DFT results

* trigonal Co3PtNi2 in P3m1, No. 156: r²SCAN formation energy 0.0 eV per atom
* cubic LiZrPdGa in F-43m, No. 216: GGA-PBEsol (remark: doubtful) mean electronic relative permittivity 20.57, mean lattice thermal conductivity at 300 K 11.68 W/(m K), mean lattice thermal conductivity at 300 K with a single isotope of each element 12.62 W/(m K), long-wavelength refractive index (mean over directions) 4.535
* tetragonal ScMo5 in P4/mmm, No. 123: GGA-PBEsol volume 16 Å³ per atom
* monoclinic PbBrI in P21/m, No. 11, +2% biaxial strain in the (100) plane: rVV10 energy relative to the unstrained cell 2.377 meV/atom, mean in-plane stress, positive in tension 0.472 GPa
* Ta2Co3Cu in R-3m: HSEsol theoretical band gap 0.0 eV
* tetragonal Zn5AgSi in P4/mmm, No. 123: r²SCAN density 7.017 g/cm³, mean distance to the nearest neighbour 2.586 Å, lattice constant a 3.991 Å, lattice constant c 6.877 Å, mean distance from the Zn site to its first shell of neighbours 2.675 Å
* rhombohedral GaSi2Ge in R3m, No. 160: GGA-PBEsol phonon-limited resistivity at 300 K 21 μΩ cm
* hexagonal Sc3ZnAl3Ge2 in P-62m, No. 189: DFT-LDA volume 17 Å³ per atom
* pyrophyllite dehydroxylate (Al2Si4O11), +1.5% biaxial strain in the (001) plane: SevenNet-0+D3(BJ) (machine-learned potential) volume 14 Å³ per atom; vs measured: unstrained Al2Si4O11 (P-1): volume 13.02 Å³/atom (diffraction)
* rhombohedral CsAu2RhCl6 in R-3, No. 148: GGA-PBEsol (remark: doubtful) hole mass (harmonic mean over directions) 2.516 m_e
* cubic Ni7Ge in Fm-3m, No. 225, +3.6% biaxial strain in the (001) plane: HSE12 (remark: doubtful; without LO-TO splitting) highest zone-center phonon 256 cm⁻¹
* tetragonal Ti4AgZn in P4/mmm, No. 123: GGA-PBEsol density of states within about 0.2 eV of the Fermi level 0.778 states/eV per atom, shear modulus (Hill average) 53.85 GPa, Young's modulus (Hill average) 141.2 GPa, elastic constant C11 198.6 GPa, elastic constant C12 57.71 GPa, elastic constant C13 115.4 GPa
* cubic TiRhNiAl in F-43m, No. 216: BEEF-vdW volume 14 Å³ per atom
* rocksalt ScS in Fm-3m, No. 225, +3.6% uniaxial strain along [110]: HSEsol theoretical band gap 0.0 eV; vs measured: unstrained ScS (Fm-3m): band gap 0 eV (metallic, no gap)
* Ba3Hf2SnO9 in P-3m1: HSE (remark: doubtful: it includes the strain energy of another functional's geometry) formation energy -3.2 eV per atom
* tetragonal Y2CoNiB2N2 in P-4m2, No. 115: PBEsol+DMFT theoretical band gap 0.0 eV
* hexagonal CaHOI in P63mc, No. 186, at 1.5 GPa: GGA-PBEsol volume 18 Å³ per atom
* trigonal Cd2HgZnS4 in P3m1, No. 156: LMBJ electron effective mass 0.24 electron masses
* monoclinic NbNi in P21/m, No. 11, on the lattice of MoNi: r²SCAN density of states within about 0.2 eV of the Fermi level 0.952 states/eV per atom, mean Fermi velocity 3.370 10⁵ m/s
* rock-salt MgSe in Fm-3m: PET-OMAD-S (machine-learned potential) elastic Debye temperature 382.1 K
* orthorhombic Sc3Pt2Al in Immm, No. 71, -2% biaxial strain in the (001) plane: r²SCAN density of states within about 0.2 eV of the Fermi level 0.580 states/eV per atom, energy relative to the unstrained cell 8.068 meV/atom, mean in-plane stress, positive in tension -3.633 GPa
* ZrGeO4 in Cmmm, +1.6% biaxial strain in the (010) plane: GGA-PBEsol energy relative to the unstrained cell 10.79 meV/atom, mean in-plane stress, positive in tension 9.687 GPa
* antiperovskite Sr3SnO: HSE formation energy -1.6 eV per atom
* tetragonal Ti2CuGe in P4/mmm, No. 123, +1% biaxial strain in the (001) plane, other dimensions held: HSEsol (remark: doubtful: differences from other cells or methods may come from unequal k-meshes, smearings or other settings) lowest optical phonon at the zone centre (negative if imaginary) 122.2 cm⁻¹